Computed values

We ran GFN1-xTB (tight binding) on SnSi<sub>5</sub> (space group #44) (uniaxially strained by -4.5% along [001]) and found that its atomic volume is 23.0 A^3/atom. We ran mBEEF on MgS (space group P42/mnm) (at 6 GPa) and found that its atomic volume is 16.3 A^3/atom. Experiment gives MgS (Fm-3m) at ambient pressure a volume of 17.61 Å³/atom (diffraction). When Mn<sub>2</sub>NiPt<sub>9</sub> (space group #164) (+2.4% (0001) biaxial strain) is calculated with r²SCAN, the atomic volume is 15.2 A^3/atom. We ran HSE on Ca<sub>3</sub>Al<sub>2</sub>Se<sub>6</sub> (space group #146) and found that its atomic volume is 29.0 A^3/atom. When MgLaAl<sub>2</sub> (space group #123) is calculated with rev-vdW-DF2, the atomic volume is 23.6 A^3/atom. We ran r²SCAN on Ti<sub>6</sub>PdSn (space group #200) and found that its atomic volume is 16.9 A^3/atom. When γ-CuTi-type TiAg (uniaxially strained by +1.6% along [110]) is calculated with BEEF-vdW, the atomic volume is 17.8 A^3/atom. In experiments on unstrained TiAg (P4/mmm), the volume is 17.17 Å³/atom (diffraction). We ran HSEsol on V<sub>4</sub>CuRe<sub>3</sub>As<sub>4</sub> (space group #107) and found that its atomic volume is 13.8 A^3/atom. When BaPt<sub>4</sub>Cd (space group #216) is calculated with optB86b-vdW, the atomic volume is 19.5 A^3/atom. We ran r²SCAN on MgAg<sub>2</sub>SnSe<sub>4</sub> (space group #111) and found that its atomic volume is 27.4 A^3/atom. When GeSi7 (space group R3) is calculated with LDA, the atomic volume is 18.0 A^3/atom. We ran r²SCAN on LaBiO<sub>2</sub>Se (space group #11) and found that its atomic volume is 21.2 A^3/atom. When TiCoCuSn (space group #216) is calculated with MN15, the atomic volume is 13.7 A^3/atom. When NbMo<sub>2</sub>Se<sub>2</sub>Te<sub>4</sub> (space group #156) is calculated with rVV10, the atomic volume is 25.9 A^3/atom. We ran r2SCANh on Mg<sub>2</sub>Pb<sub>2</sub>SnS<sub>5</sub> (space group #160) (at 4 GPa) and found that its atomic volume is 21.4 A^3/atom. We ran HSE on Y3CuSnSe7 (space group P63) and found that its atomic volume is 24.3 A^3/atom. When HfZrCoNi (space group #38) (-1% (001) biaxial strain) is calculated with PET-OMat-S (machine-learned potential), the atomic volume is 16.1 A^3/atom. When Co<sub>2</sub>Al<sub>2</sub>GaSi (space group #74) is calculated with HISS, the atomic volume is 13.4 A^3/atom. When hcp Ar (space group #194) (at 2 GPa) is calculated with PET-OMat-S+D3(BJ) (machine-learned potential), the atomic volume is 32.7 A^3/atom. When CaGe<sub>2</sub>Ir<sub>2</sub> (space group #139) is calculated with MACE-MPA-0 (machine-learned potential), the atomic volume is 19.0 A^3/atom. When KRbAsOF<sub>5</sub> (space group #44) is calculated with r2SCAN+D4, the atomic volume is 16.2 A^3/atom. When ZrO<sub>2</sub> (space group #12) is calculated with LDA, the atomic volume is 14.5 A^3/atom. In experiments on ZrO2 (P21/c), the volume is 11.73 Å³/atom (298 K, diffraction). We ran SevenNet-0 (machine-learned potential) on ordered Sn<sub>0.5</sub>Ge<sub>0.3</sub>Si<sub>0.2</sub> (space group #160) and found that its atomic volume is 28.9 A^3/atom. When Cd<sub>3</sub>MgSe<sub>3</sub>Te (space group #156) is calculated with r²SCAN, the atomic volume is 29.9 A^3/atom.